Simulation summary

CaSn(BO3)2 (space group R-3) | G0W0 with spin-orbit coupling | calculated band gap 7.03 eV
Sc7ZrN8 (space group Fm-3m) | r2SCAN meta-GGA | calculated band gap 0.00 eV
chalcopyrite AlCuS<sub>2</sub> (space group I-42d) | HSE06 hybrid DFT | calculated band gap 3.14 eV [experiment: band gap = 3.49 eV (chalcopyrite, direct)]
SrNdAlO4 (space group I4mm) | r2SCAN+rVV10 (remark: 4f levels left out) | calculated band gap 3.69 eV
monoclinic AlCuSeS (space group Cc) | HSE06 hybrid DFT | calculated band gap 2.70 eV
trigonal AgHoSeS (space group P3m1), start: r²SCAN | GW (G₀W₀@r2SCAN) (remark: 4f levels left out) | calculated band gap 3.14 eV
triclinic TaSn<sub>3</sub>Hf<sub>12</sub>O<sub>32</sub> (space group P1) | r2SCAN0 | calculated band gap 2.34 eV
rhombohedral In<sub>2</sub>ZnGeO<sub>6</sub> (space group R3) | an optimally tuned hybrid with spin-orbit coupling | calculated band gap 3.76 eV
hexagonal V<sub>6</sub>SiC<sub>4</sub> (space group P6<sub>3</sub>/mmc) | r2SCAN meta-GGA | calculated band gap 0.00 eV
orthorhombic Zr<sub>3</sub>Hf<sub>6</sub>N (space group Cmc2<sub>1</sub>) | r2SCAN+rVV10 | calculated band gap 0.00 eV
triclinic Rh<sub>7</sub>AlBa<sub>8</sub>F<sub>40</sub> (space group P-1) | HSE06 hybrid DFT | calculated band gap 2.74 eV
tetragonal SnAlAgS<sub>4</sub> (space group P4<sub>1</sub>22) | HSE06 hybrid DFT | calculated band gap 1.81 eV
YGa12Al3P16 (space group I-43m) | r2SCANh | calculated band gap 2.34 eV
monoclinic WB<sub>26</sub>N<sub>27</sub> (space group Cm) | HSE06 hybrid DFT | calculated band gap 1.59 eV
monoclinic Rb<sub>2</sub>GeSe<sub>3</sub> (space group C2/m) | HSE06 hybrid DFT | calculated band gap 2.48 eV
orthorhombic Zn<sub>3</sub>K<sub>2</sub>Se<sub>4</sub> (space group Ibam) | r2SCAN+rVV10 | calculated band gap 2.61 eV [experiment: Zn3K2Se4 (P2/c): band gap = 2.97 eV (powder, diffuse reflectance)]
orthorhombic Ni<sub>4</sub>Pr<sub>3</sub>As<sub>4</sub> (space group Immm) | r2SCAN meta-GGA (remark: 4f levels left out) | calculated band gap 0.00 eV
rhombohedral MoMg<sub>3</sub>O<sub>6</sub> (space group R3) | HSE06 hybrid DFT | calculated band gap 3.86 eV
orthorhombic SnCa<sub>3</sub>Se<sub>4</sub> (space group Cmmm) | HSE06 hybrid DFT | calculated band gap 2.42 eV
monoclinic VHf<sub>15</sub>O<sub>32</sub> (space group Cm) | HSEsol | calculated band gap 3.29 eV
Zn2AlO2N (space group Pca21) | HSE06 hybrid DFT | calculated band gap 3.06 eV
trigonal Mg<sub>3</sub>Ca<sub>4</sub>Sr<sub>2</sub>Ba<sub>3</sub>Si<sub>6</sub>O<sub>24</sub> (space group P3) | HSE06 hybrid DFT | calculated band gap 6.80 eV
orthorhombic MnSr<sub>23</sub>Ba<sub>8</sub>O<sub>32</sub> (space group Pmmm) | PBE0 | calculated band gap 4.18 eV
tetragonal Gd<sub>4</sub>Si<sub>2</sub>O<sub>7</sub>Se<sub>3</sub> (space group I4<sub>1</sub>/amd) | HSE06 hybrid DFT | calculated band gap 3.07 eV
shortite Na<sub>2</sub>Ca<sub>2</sub>C<sub>3</sub>O<sub>9</sub> | HSE06 hybrid DFT | calculated band gap 6.66 eV [experiment: optical gap = 6.05 eV (powder, UV cutoff edge in diffuse reflectance)]
monoclinic Pt<sub>2</sub>CuS<sub>4</sub> (space group P2/m) | r2SCANh | calculated band gap 0.81 eV
monoclinic CaGeO<sub>3</sub> (space group C2/c) | HSE06 hybrid DFT | calculated band gap 5.14 eV
Mn2V3O8 (space group C2/m) | HSE06 hybrid DFT | calculated band gap 1.97 eV
orthorhombic TiGeTe<sub>4</sub> (space group Cmc2<sub>1</sub>) | HSE06 with spin-orbit coupling | calculated band gap 0.62 eV
Fe7Re(PO4)8 (space group Pm) | r2SCAN+U | calculated band gap 0.00 eV
orthorhombic Nb<sub>2</sub>BaO<sub>6</sub> (space group Pmma) | HSE06 hybrid DFT | calculated band gap 3.27 eV [experiment: Nb2BaO6 (C2221): band gap = 3.84 eV (powder, diffuse reflectance)]
hexagonal Ba<sub>5</sub>P<sub>3</sub>O<sub>12</sub>Cl (space group P6<sub>3</sub>/m) | HSE06 hybrid DFT | calculated band gap 6.85 eV